Benchmark for C30H20OS (P-1)

Volume
- experiment: 10.65 Å³/atom (298 K, diffraction)
- calculated, rVV10: 10.04 Å³/atom